First-principles data

| Compound | Symmetry | Case | Method | Remark | Theoretical min. direct gap [eV] | measured |
|---|---|---|---|---|---|---|
| Sb2S3 | Pnma, orthorhombic | free-standing 2D crystal, 2 layers thick | PBE+D3 | - | 1.288 | bulk Sb2S3 (Pnma): smallest direct gap = 1.72 eV (single crystal, direct, optical absorption) |
| GeSc2SeTe3(010) surface | Imm2, orthorhombic | 8.6 Å slab | HSEsol | - | 1.145 | - |
| Ge2NCl | Pmn21, orthorhombic | - | HSE06@PBE | - | 1.534 | - |
| ordered Na2S0.5Se0.5(101) surface | P4/mmm, tetragonal | 15.3 Å slab | AM05 | - | 2.396 | - |
| GaN | - | (110) film, about 11 Å thick, with B for the outermost Ga | PBE0@PBE | - | 3.606 | - |
| PbO | Pmn21 | sheet, 3 layers | HSE06@PBE | doubtful: the k-points may have missed a band edge, or a crossing of bands | 2.932 | bulk PbO (P4/nmm): smallest direct gap = 2.84 eV (300 K, optical absorption) |
| ordered InSe0.75S0.25 | Pmn21, orthorhombic | free-standing 2D crystal, 1-layer-thick film | HSE06@PBE | - | 2.455 | - |
| GeO2 | - | (001) surface slab, ~11 Å thick, outermost O replaced by Se | PBE0@PBE | - | 3.145 | - |